Calculated properties

| Compound | Space group | Case | Theory | Remark | Result | lab value |
|---|---|---|---|---|---|---|
| Lu2Ta2W3Re2 | I4/mmm | - | r2SCAN+rVV10 | - | shear modulus μ 85 GPa; Young's modulus E 215 GPa | - |
| Nb2S3 | P-6m2 | - | r²SCAN | - | average volume per atom 18 Å³ per atom | - |
| Gd8AgGa7O24(1 1 0) surface | P-1 | - | r²SCAN | - | surface formation energy 1.2 J m⁻² | - |
| Hf3Ti3C2N3 | P21/m | - | r²SCAN | - | crystal density 9.47 g/cm^3; energy above the convex hull of competing phases 40 meV atom⁻¹; cohesive energy (E_coh) 7.20 eV atom⁻¹; D(EF) 0.31 per eV per atom | - |
| EuMg3(BF4)8 | P-1 | - | HSE | - | calculated E_gap 4.5 eV | - |
| orthorhombic CrVO4 | Cmcm | - | r2SCAN+U | - | average volume per atom 12 Å³ per atom | volume 11.38 Å³/atom (diffraction) |
| Cs3Li2SiAs3 | C2/m | - | HSE | - | calculated direct band gap 1.99 eV; calculated fundamental gap including spin–orbit effects 1.86 eV | - |
| YZrNi2 | Pmn21 | - | r²SCAN | - | magnetic moment per atom 0.0 Bohr magnetons per atom | - |
| Sr2FeO4 | I4/mmm | - | r²SCAN | - | average volume per atom 13 Å³ per atom | - |
| Dy2Au2Sn | P42/mnm | - | r²SCAN | 4f moments left out | magnetic moment per atom 0.0 Bohr magnetons per atom | - |
| NbGe2 | P6222 | - | revTPSS | - | average volume per atom 16 Å³ per atom | - |
| LiNi2Ge2 | P-3m1 | - | r²SCAN | - | magnetic moment per atom 0.0 Bohr magnetons per atom | - |
| BaBeS2 | I-42d | - | HSEsol | - | calculated E_gap 2.9 eV | - |
| LiHgBO3 | P-6 | - | r²SCAN | - | magnetic moment per atom 0.0 Bohr magnetons per atom | - |
| LiBe2BO4 | Pnma | - | an optimally tuned hybrid (PBE-based) | - | calculated difference between the minimum direct gap and the fundamental gap with the optimally tuned hybrid functional 0.19 eV; short-range HFX fraction αSR (tuned) 35.7 %; spread Ω of the Wannier function used in the optimal tuning 0.81 Å² | - |
| FrCa8Ga9Ta2Si6TeO42 | C2 | - | r2SCANh | - | crystal density 4.77 g/cm^3; energy above the convex hull of competing phases 21 meV atom⁻¹ | - |
| LiWIn26P26(2 0 -1) surface | Cm | - | r²SCAN | may be polar | surface formation energy 0.8 J m⁻² | - |
| YSc2Ge6SbTe12 | P-1 | - | r²SCAN | - | average volume per atom 30 Å³ per atom | - |
| ZrIrPt2(0 0 1) surface | P4/mmm | - | r²SCAN | - | WF 4.6 eV | - |
| CsAlSi3P4 | P21/m | (001) surface | r2SCAN+rVV10 | - | ionisation potential from a semi-local functional 1.58 eV; χ (semilocal DFT) -0.03 eV | - |
| Li4BaSrCaSi2N6 | C2 | - | r²SCAN | - | crystal density 3.95 g/cm^3; energy above the convex hull of competing phases 11 meV atom⁻¹; cohesive energy (E_coh) 4.42 eV atom⁻¹ | - |
| Rb2NaLiCa4I12 | C2/m | - | r2SCAN+rVV10 | - | formation energy -1.7 eV atom⁻¹ | - |
| Fe4SiSb2 | I4/mcm | - | r²SCAN | - | bulk modulus K 93 GPa | - |
| K2NiTeO6 | P-3m1 | - | r2SCAN+U | - | formation energy -1.3 eV atom⁻¹ | - |
| Ti3BO | Pnma | - | r²SCAN | - | formation energy -1.6 eV atom⁻¹ | - |
| Fe3CoAl4 | P4/mmm | - | r²SCAN | - | average volume per atom 12 Å³ per atom | - |
| Li3Ti3W5Os5Ir3Si8(0 2 1) surface | Amm2 | - | r²SCAN | - | surface formation energy 2.1 J m⁻² | - |
| alpha-MoSi2 | I4/mmm | (001) surface, slab: large | r²SCAN | - | ΔE_ads(H2O) at the r²SCAN level -0.32 eV | - |
| CsScO2 | P21/m | - | a learned potential, on a structure that the potential relaxed and DFT didn't | - | volume after relaxation with a machine-learning interatomic potential instead of DFT 16.60 Å³ per atom; MLIP formation energy (MLIP-relaxed structure, no DFT relaxation) -2.930 eV atom⁻¹; machine-learned force field energy above the hull of competing phases (MLFF-optimised geometry, not optimised by DFT) 55 meV atom⁻¹ | - |
| LiSc4Zn5 | C2/m | - | r²SCAN | - | average volume per atom 18 Å³ per atom | - |
| CaAl3 | Cmcm | - | r²SCAN | - | magnetic moment per atom 0.0 Bohr magnetons per atom | - |
| Ag20Bi3TcOF31 | Cm | - | r²SCAN | the magnetic order is undecided | maximum local magnetic moment 1.57 μB; μ0M 0.04 T; energy of the lowest non-ferromagnetic order relative to the ferromagnetic state 0.0 meV per magnetic atom | - |